Computed values

HSE06@PBE gives a sheet of Sn2Ge2S3Te (space group Pm) (2 layers) a calculated band-gap energy of 0.60 eV.
DFT-LDA predicts that a sheet of MoSeTe (space group P-3m1) (4 layers) has a calculated band-gap energy of 0.36 eV.
DFT-LDA predicts that the (112̄0) surface of nickeline (NiAs) (film thickness 7.2 Å) has a calculated band-gap energy of 0.00 eV. In experiments on bulk NiAs (niccolite, P63/mmc), the band gap is 0 eV (metallic, no gap).
DFT-LDA gives an ultrathin sheet of HfSSe (space group #10) (number of layers: 1) a calculated band-gap energy of 0.44 eV.
hybrid DFT (HSE06) gives the CdBiO₂Br (010) surface (space group #11) (film thickness 4.2 Å) a calculated band-gap energy of 4.13 eV. In the lab, CdBiO2Br (alloy, I4/mmm) shows a band gap of 2.76 eV (nanostructure, diffuse reflectance).
DFT (PBE) predicts that La₂HfTiO₇ (space group #74) has a calculated band-gap energy of 3.07 eV.
HSE06@PBE predicts that a sheet of Mg2ZnCl6 (space group C2/m) (1 layer) has a calculated band-gap energy of 6.58 eV.
PBEsol+D3(BJ) gives the Si₂CGe (112̄0) surface (space group #156) (film thickness 8.7 Å) a calculated band-gap energy of 0.00 eV.
DFT (PBEsol) predicts that tetragonal SrHfO3 (space group I4/mcm) has a calculated band-gap energy of 4.19 eV. When SrHfO3 (cubic perovskite, Pm-3m) is measured, the band gap is 6.1 eV.
DFT-LDA predicts that a (110) film of SnPbS2 (about 12 Å thick ({100} on the underlying cubic axes), with Hg for the outermost Pb) has a calculated band-gap energy of 0.00 eV.
hybrid DFT (HSE06) predicts that the (010) surface of AgCuS (space group Cmcm) (13.5 Å film) has a calculated band-gap energy of 1.14 eV. As measured, bulk AgCuS (room-temperature orthorhombic (beta), Cmc21) has a band gap of 0.9 eV (optical diffuse reflectance).
PBE0@PBE gives an ultrathin sheet of In₂Ga₄SeS₅ (space group #8) (2-layer slab) a calculated band-gap energy of 3.02 eV.